First-principles data

With r2SCAN meta-GGA, we obtain for NbSi₂N₄ (P6₃/mmc, no. 194) a volume of 11 Å³/atom. With r²SCAN+U, we obtain for Y3GaO6 (Ia-3) (no spin) a volume of 14 Å³/atom. With r²SCAN+U, we obtain for Ni₃TiO₅ (C2/m, no. 12) a volume of 10 Å³/atom. Calculations on Sn2GeAs4 (P-42c) with r²SCAN+rVV10 yield a volume of 26 Å³/atom. When SnCl2 (Pnma) is measured, the volume is 26.49 Å³/atom (diffraction). With r2SCAN meta-GGA, we obtain for stannous chloride (Fm3̄m, no. 225) a volume of 28 Å³/atom. As measured, KLaTe2 (R-3m) has a volume of 38.36 Å³/atom (diffraction). Calculations on KLaTe₂ (R3̄m, no. 166) with SCAN yield a volume of 39 Å³/atom. With r2SCAN meta-GGA, we obtain for Co₃Cu₄ (I4/mmm, no. 139) a volume of 11 Å³/atom. Calculations on NbCuSiSb (P4/nmm, no. 129) with r²SCAN+rVV10 yield a volume of 17 Å³/atom. With r2SCAN meta-GGA, we obtain for Zr₂Ge₃ (C222₁, no. 20) a volume of 19 Å³/atom. With r2SCAN meta-GGA, we obtain for Ba₂Ag₄O₃ (Cmcm, no. 63) a volume of 18 Å³/atom. Calculations on PdHf₂O₅ (C2, no. 5) (non-spin-polarized) with r2SCAN meta-GGA yield a volume of 12 Å³/atom. With r2SCAN meta-GGA, we obtain for Na₃FeAs₂ (Ibam, no. 72) a volume of 23 Å³/atom. With r²SCAN+rVV10, we obtain for KIn₄As₃ (P3̄m1, no. 164) a volume of 29 Å³/atom. With r2SCAN meta-GGA, we obtain for HfCrSn₂ (Pbam, no. 55) a volume of 20 Å³/atom. With r²SCAN+U, we obtain for Cr₂VO₅ (Cc, no. 9) a volume of 10 Å³/atom. With r²SCAN+rVV10, we obtain for Sn₂BiF (P1, no. 1) a volume of 28 Å³/atom. Calculations on Pt₃P₄ (P1, no. 1) with r²SCAN+rVV10 yield a volume of 16 Å³/atom. With r²SCAN+rVV10, we obtain for CrRuO₅ (C2/c, no. 15) a volume of 12 Å³/atom. With r²SCAN+rVV10, we obtain for LiBa4GaSb4 (P21) a volume of 37 Å³/atom. With r2SCAN meta-GGA, we obtain for Ca2LuY2Co5C5 (P42/mmc) a volume of 15 Å³/atom. Calculations on Si(CN)F3 (R3m) with r²SCAN+D4 yield a volume of 15 Å³/atom. In the lab, SeO2 (P42/mbc) shows a volume of 14.65 Å³/atom (173 K, diffraction). Calculations on beta-selenium dioxide with r²SCAN+rVV10 yield a volume of 14 Å³/atom. With r2SCAN meta-GGA, we obtain for Sr₄SnW₂O₁₂ (R3̄, no. 148) a volume of 13 Å³/atom. Calculations on Mg₄MnV₃(PO₄)₄(OH)F₃ (P1, no. 1) with r²SCAN+U yield a volume of 12 Å³/atom. Calculations on Fe₇Ta₃O₁₈ (P312, no. 149) with r2SCAN meta-GGA yield a volume of 12 Å³/atom. With r²SCAN+rVV10, we obtain for Ge₂SiP₄ (R3̄, no. 148) a volume of 18 Å³/atom. Calculations on MnCuZnP2 (Pnma) with r²SCAN+rVV10 yield a volume of 15 Å³/atom. Calculations on W3SiN5 (C2/m) with r2SCAN meta-GGA yield a volume of 11 Å³/atom. Calculations on Mn2F7 (Cmmm) with r²SCAN+U yield a volume of 13 Å³/atom. Calculations on Mn₂TaV₃Sb₂Te₄ (P3̄m1, no. 164) with r²SCAN+rVV10 yield a volume of 23 Å³/atom. With r2SCAN meta-GGA, we obtain for Ba₂FeN (I4/mcm, no. 140) a volume of 30 Å³/atom. Calculations on ordered Mg₀.₅Cd₀.₅As₄ (P1̄, no. 2) with r²SCAN+rVV10 yield a volume of 24 Å³/atom.